DFT (LDA) run on Al2Mn in P4/mmm (remark: without LO-TO splitting) finished: highest optical phonon frequency at Γ = 408 cm^-1
DFT-r2SCAN run on ordered In0.2Ga0.8Sb in R3m, P = 4.5 GPa (remark: without LO-TO splitting) finished: highest optical phonon frequency at Γ = 242 cm^-1
PET-OMat-S (machine-learned potential) run on ordered AlAs0.2Sb0.8 in R3m, uniaxially strained by +1% along [1-100] (remark: without LO-TO splitting) finished: highest optical phonon frequency at Γ = 347 cm^-1
DFT-r2SCAN run on delafossite CoPdO2 in R-3m, +1.6% (10-10) biaxial strain, out-of-plane dimension fixed (remark: without LO-TO splitting) finished: highest optical phonon frequency at Γ = 674 cm^-1 [experiment: unstrained CoPdO2 (delafossite, R-3m): highest zone-centre phonon = 730 cm⁻¹ (single crystal)]
DFT-PBEsol run on ZnPb2SSe2 in P-3m1 (remark: without LO-TO splitting) finished: highest optical phonon frequency at Γ = 218 cm^-1
DFT-HSE06 run on Y4AsBiSb2 in Cmmm, -1.2% equibiaxial strain in (001) (remark: without LO-TO splitting) finished: highest optical phonon frequency at Γ = 197 cm^-1
rVV10 run on GeBiTe3 in R-3, uniaxially strained by +3% along [1-100] (remark: without LO-TO splitting) finished: highest optical phonon frequency at Γ = 264 cm^-1
DFT-HSE06 run on TiYC in P4/nmm (remark: without LO-TO splitting) finished: highest optical phonon frequency at Γ = 724 cm^-1
EAM (force field) run on Pd5CuTi2 in I4/mmm (remark: without LO-TO splitting) finished: highest optical phonon frequency at Γ = 265 cm^-1
SevenNet-l3i5 (machine-learned potential) run on AlNbMn in P63/mmc (remark: without LO-TO splitting) finished: highest optical phonon frequency at Γ = 380 cm^-1
r2SCAN+D3(BJ)-ATM run on CaBaBO3F in P-6 (remark: without LO-TO splitting) finished: highest optical phonon frequency at Γ = 1262 cm^-1
DFT-PBEsol run on IrBaAsO6 in P312 (remark: without LO-TO splitting) finished: highest optical phonon frequency at Γ = 705 cm^-1